DFT results

formula & space group & functional & calculated bandgap energy [eV] & experiment \\
\hline
C$_{8}$H$_{16}$CuN$_{2}$O$_{5}$ & Pmmn, orthorhombic & r²SCAN+rVV10 & 1.53 & - \\
ordered W$_{0.5}$Mo$_{0.5}$S$_{2}$ & P$\bar{6}$m2, hexagonal & HSE & 1.36 & W0.5Mo0.5S2 (alloy, P63/mmc): band gap = 1.4 eV (photoluminescence at ambient conditions) \\
Cs2Th(SH)2S2 & P-1 & HSE & 3.51 & - \\
Na$_{2}$MnV$_{2}$S$_{6}$ & C2/m, monoclinic & HSE & 0.18 & - \\